First-principles data

Formula & Space group & Case & Method & Result & observed \\
\hline
orthorhombic Cu$_{2}$ZnGeSe$_{2}$S$_{2}$ & #31 & - & r2SCANh & magnetic moment 0.00 μB/atom & - \\
trigonal SrGeTeO$_{6}$ & #149 & - & r2SCAN & volume 13.5 Å³/atom & volume 13.34 Å³/atom (diffraction) \\
Ti$_{3}$InC$_{2}$ MAX phase & - & - & r2SCAN & phonon-limited resistivity at 300 K along the best direction in r2SCAN, with any correction for spin-orbit coupling 10.68 μΩ cm & - \\
tetragonal YCu$_{9}$Ga$_{2}$ & #141 & - & phonons alone in r2SCAN, at 300 K & mean free path of electrons at 300 K in r2SCAN 5.1 nm & - \\
Ba2SrO3 & Immm & - & HSE06 & calculated least direct gap 3.51 eV; calculated band gap with spin-orbit coupling 3.48 eV & - \\
Ca2Pd3Ge & R-3m & - & r2SCAN & magnetic moment 0.00 μB/atom & - \\
orthorhombic Y$_{3}$Ni$_{2}$Ga$_{7}$ & #65 & - & r2SCAN & magnetic moment 0.00 μB/atom & - \\
(1 0 1)-oriented tetragonal Mn$_{5}$Sn$_{7}$ surface & #107 & - & r2SCAN & surface energy 0.71 J/m2 & - \\
pseudobrookite Ga$_{2}$TiO$_{5}$ & - & - & r2SCAN+rVV10 with independent particles and HSE06's gap, at 589 nm & birefringence at 589 nm, if that lies below the direct gap 0.054; refractive index at 589 nm, if that lies below the direct gap 2.05 & - \\
orthorhombic Ba$_{2}$In$_{2}$O$_{5}$ & #46 & temperature: 300, mass of: In, mass: 45.0 & Boltzmann equation in r2SCAN, with In's mass set to 45 & mean lattice thermal conductivity at 300 K by the Boltzmann equation in r2SCAN, with one element's mass changed 3.11 W/(m K); lattice thermal conductivity in its best direction at 300 K by the Boltzmann equation in r2SCAN, with one element's mass changed 3.40 W/(m K); lattice thermal conductivity in its worst direction at 300 K by the Boltzmann equation in r2SCAN, with one element's mass changed 2.95 W/(m K); ratio of the best direction's lattice thermal conductivity to the worst's at 300 K by the Boltzmann equation in r2SCAN, with one element's mass changed 1.15; mean lattice thermal conductivity with one isotope of each element at 300 K by the Boltzmann equation in r2SCAN, with one element's mass changed 3.12 W/(m K); mean width of the phonons, as a share of their frequency, at 300 K by the Boltzmann equation in r2SCAN, with one element's mass changed 3.23 % & - \\
orthorhombic Hf$_{4}$C$_{3}$O & #65 & - & r2SCAN & formation energy -1.54 eV/atom & - \\
Nb4W5 & I4/mmm & - & r2SCAN & ratio of the second-greatest to the greatest of the three principal plasma energies 0.86; share of sunlight that a flat surface absorbs 34 %; transmittance of daylight through a film 200 nm thick 0.00 %; plasmonic quality −ε1/ε2 at 555 nm 0.07; reflectance at 555 nm 56 %; contrast of the reflectance between polarisations at 555 nm 0 points & - \\